According to PBE+D3, rhombohedral ordered Mg0.2Zn0.8S (space group No. 160) has an electron effective mass of 0.19 mₑ.
At the GGA-PBE level, an atomically thin sheet of BiInSTe2 (remark: doubtful) shows an electron affinity χ of 4.8 eV.
According to GGA-PBEsol, a sheet of InGaSeTe (-1.2% biaxial strain in its plane) (remark: doubtful) has an electron affinity χ of 4.4 eV.
At the GW (G₀W₀@PBE) level, monoclinic ordered Sc0.5Al0.5N (space group No. 12) shows a calculated bandgap energy of 1.9 eV.
According to PET-OMAD-S (machine-learned potential), Sn3SiO8 (space group C2/m) (+0.5% biaxial strain in the (001) plane) has a mean atomic volume of 11 Å³/atom.
At the GGA-PBE level, β-iron monoboride (space group No. 62) (remark: doubtful) shows a DOS within ~0.2 eV of EF of 0.889 states/eV per atom.
At the GGA-PBE level, rhombohedral Al5Mo (space group No. 167) shows a DOS within ~0.4 eV of EF of 0.249 states/eV per atom.
According to vdW-DF-cx, tetragonal Hf2O8SiZr (space group No. 119) (ε_biax = +1.5% in the (001) plane, all other strains zero) has a hole effective mass mh* harmonically averaged over directions of 3.879 mₑ.
At the DFT-LDA level, cubic BAs (boron monoarsenide) (space group No. 216) (same cell size and shape as BP) shows a hole effective mass mh* harmonically averaged over directions of 0.232 mₑ.
At the DFT-LDA level, tetragonal CsN2 (space group No. 139) (same cell size and shape as CsO2) shows a DOS within ~0.2 eV of EF of 0.514 states/eV per atom and a Fermi-surface average of vF of 4.653 10⁵ m/s.
At the PET-OMAD-S (machine-learned potential) level, hexagonal Al3C4Ta2 (space group No. 194) shows a lowest zone-center optical phonon frequency (negative if imaginary) of 51.42 cm^-1.
At the DFT-LDA level, trigonal CCl2Co2 (space group No. 164) shows a magnetization M of 0.3 Bohr magnetons per atom.
At the GGA-PBEsol level, MnS (space group P63/mmc) (+3.38% shear strain between [1-100] and [0001]) (remark: doubtful: it includes the strain energy of another functional's geometry) shows an E_strain of 1.276 meV/atom.
According to PET-OMAD-S (machine-learned potential), an atomically thin sheet of WTe2 (tungsten(IV) telluride) has a lowest zone-center optical phonon frequency (negative if imaginary) of 119.7 cm^-1.
According to GGA-PBE, tetragonal Nb6PdPt (space group No. 123) has a crystallographic density Dx of 10.31 g/cm^3, a nearest-neighbor distance averaged over all atoms of 2.825 Å, an a of 4.496 Å, a c-axis length of 6.846 Å and a mean distance d_avg of the 12 nearest atoms from the Nb site of 2.943 Å.
At the PET-OMat-S (machine-learned potential) level, MoN (space group P63/mmc) shows a mean atomic volume of 10 Å³/atom. Experimentally, MoN (P63mc) has a volume of 10.01 Å³/atom (diffraction).
According to HSE06@PBE, tetragonal S2TeY2 (space group No. 139) (P = 2 GPa) has a calculated minimum direct energy gap of 1.769 eV.
At the GGA-PBEsol level, villiaumite (sodium fluoride) (P = 9 GPa) shows a calculated minimum direct energy gap of 7.051 eV. Experimentally, NaF (NaCl structure, Fm-3m) at ambient pressure has a band gap of 11.6 eV.
At the GGA-PBE level, an atomically thin sheet of AlCdInO4 (remark: doubtful) shows an ionisation energy of 4.8 eV.
According to HSEsol, titanium(IV) oxide-II (ε_biax = -1.5% in the (001) plane) has a calculated minimum direct energy gap of 4.053 eV. When unstrained TiO2 (anatase, I41/amd) is measured, the smallest direct gap is 3.5 eV.
According to GGA-PBEsol, AlIn2N3 (space group Cc) has a mean atomic volume of 14 Å³/atom.
At the WC level, orthorhombic CoMnNiPd (space group No. 25) (ε_biax = +1% in the (010) plane) shows a DOS within ~0.2 eV of EF of 0.851 states/eV per atom, a Fermi-surface average of vF of 2.620 10⁵ m/s, a DOS spin polarization near EF of -41.32 % and a highest spin moment of any atom of 3.269 μB.
At the r2SCAN meta-GGA level, tetragonal Al6NbW (space group No. 123) (remark: without LO-TO splitting) shows a highest-frequency Γ mode without LO–TO splitting of 379 cm^-1.
According to PET-OMAD-S (machine-learned potential), rhombohedral MoNTi (space group No. 160) (remark: without LO-TO splitting) has a highest-frequency Γ mode without LO–TO splitting of 595 cm^-1.
At the PET-OMat-S+D3(BJ) (machine-learned potential) level, rhombohedral ordered In0.75Al0.25P0.25As0.75 (space group No. 160) (ε_biax = +1.5% in the (0001) plane) shows an E_strain of 4.352 meV/atom and a half-trace of the in-plane stress tensor (compression negative) of 1.768 GPa.
At the PET-OMat-S (machine-learned potential) level, ScGa3N4 (space group P-6m2) (at 3 GPa) shows a mean atomic volume of 12 Å³/atom.
According to PET-OMat-S (machine-learned potential), In2TeS (space group Fmmm) has a mean atomic volume of 31 Å³/atom.
According to GGA-PBEsol, monoclinic Nb2O8ScY (space group No. 3) has a mean atomic volume of 12 Å³/atom.
At the SCAN level, hexagonal S4VW (space group No. 187) (ε_biax = -3% in the (0001) plane, all other strains zero) shows a magnetization M of 0.2 Bohr magnetons per atom.
At the PET-OMat-S (machine-learned potential) level, monoclinic Cu4Ni3 (space group No. 12) shows a Voigt–Reuss–Hill shear modulus of 69.17 GPa, a Young's modulus (Voigt–Reuss–Hill average) of 182.9 GPa, a polycrystalline Poisson's ratio ν (Hill average) of 0.322, a longitudinal acoustic velocity (polycrystalline average) of 5.394 km s⁻¹, a vt (polycrystal) of 2.763 km s⁻¹ and a Debye characteristic temperature from elastic data of 411.1 K.
At the GGA-PBE level, orthorhombic Cu7MnSb4 (space group No. 38) (under uniaxial strain of +1% in the [001] direction) shows a calculated bandgap energy of 0.0 eV.
According to RPBE, tetragonal InLaO4Sr (space group No. 107) has a hole effective mass mh* harmonically averaged over directions of 0.781 mₑ.